barium tungsten oxide in No. 11 / HSE06 hybrid DFT / calculated widest band gap in the vicinity of the Fermi level: 3.834 eV / calculated HOMO-LUMO gap: 3.834 eV
ordered PbS₀.₅Se₀.₅ in No. 6 / vdW-DF / calculated widest band gap in the vicinity of the Fermi level: 0.505 eV / calculated HOMO-LUMO gap: 0.505 eV; vs experiment: PbS0.5Se0.5 (alloy, Fm-3m): band gap 0.33 eV (300 K)
Zr₃HfS₄Se₄ in No. 143 / HSE06+D3(BJ) / calculated widest band gap in the vicinity of the Fermi level: 1.297 eV / calculated HOMO-LUMO gap: 1.297 eV
ordered Hg₀.₁₂₅Zn₀.₈₇₅S in No. 8 / DFT-LDA / calculated widest band gap in the vicinity of the Fermi level: 1.491 eV / calculated HOMO-LUMO gap: 1.491 eV
corundum-type diindium trioxide in No. 167, Rh incorporated on the In sublattice (RhIn), 1 in 12 / HSE06 hybrid DFT (remark: doubtful) / calculated widest band gap in the vicinity of the Fermi level: 1.796 eV; vs experiment: undoped In2O3 (corundum (α), R-3c): optical gap 3.7 eV
V₂Bi₄O₁₁ in No. 2 / SG4 / calculated widest band gap in the vicinity of the Fermi level: 2.390 eV / calculated HOMO-LUMO gap: 2.390 eV
ordered AuBr₀.₅I₀.₅ in No. 67 / GW (G0W0 from r²SCAN) / calculated widest band gap in the vicinity of the Fermi level: 2.390 eV / calculated HOMO-LUMO gap: 2.390 eV
HgCd₂SeTe₂ in No. 36, Cl incorporated on the Se sublattice (ClSe), 1 in 6 / HSE06 hybrid DFT / calculated widest band gap in the vicinity of the Fermi level: 0.982 eV / calculated HOMO-LUMO gap: 0.000 eV
ordered Ga₀.₄Al₀.₆P in No. 119, neutral Ga-on-Al antisite defect (GaAl) (site 2 of 2), 50-atom cell / MS0 / calculated widest band gap in the vicinity of the Fermi level: 2.162 eV / calculated HOMO-LUMO gap: 2.162 eV
CdPb₃SSe₃ in No. 1 / DD-RSH-CAM / calculated widest band gap in the vicinity of the Fermi level: 1.215 eV / calculated HOMO-LUMO gap: 1.215 eV
rock-salt cadmium(II) selenide, Cu incorporated on the Cd sublattice (CuCd), 1 in 16 / HSE06 hybrid DFT / calculated widest band gap in the vicinity of the Fermi level: 0.261 eV / calculated HOMO-LUMO gap: 0.000 eV; vs experiment: undoped CdSe (phase not stated): band gap 1.82 eV (77 K)
Ca2CrNbO6 in P21/c, neutral Nb vacancy, 40-atom cell / HSE06 hybrid DFT (remark: not the ground state) / calculated widest band gap in the vicinity of the Fermi level: 2.012 eV / calculated HOMO-LUMO gap: 2.012 eV / net magnetic moment of the simulation cell (spin only): 7 Bohr magnetons / maximum local spin moment: 1.741 Bohr magnetons
lithium monophosphide in No. 14, Ca incorporated on the Li sublattice (CaLi) (9-fold site), 1 in 32 / HLE17 / calculated widest band gap in the vicinity of the Fermi level: 1.308 eV / calculated HOMO-LUMO gap: 0.000 eV
InSc₃Y₂N₆ in No. 47 / r2SCAN meta-GGA / calculated widest band gap in the vicinity of the Fermi level: 0.843 eV / calculated HOMO-LUMO gap: 0.843 eV
rhombohedral Al4C3, Bi substituting for Al (site 1 of 2), 1 in 28 / HSE06 hybrid DFT / calculated widest band gap in the vicinity of the Fermi level: 1.847 eV / calculated HOMO-LUMO gap: 0.144 eV; vs experiment: undoped Al4C3 (R-3m): band gap 3.0 eV (approximate value)
MgHgZnTe3 in Cm, Cd substituting for Hg, 1 in 6 / HSE06 hybrid DFT / calculated widest band gap in the vicinity of the Fermi level: 1.688 eV / calculated HOMO-LUMO gap: 1.688 eV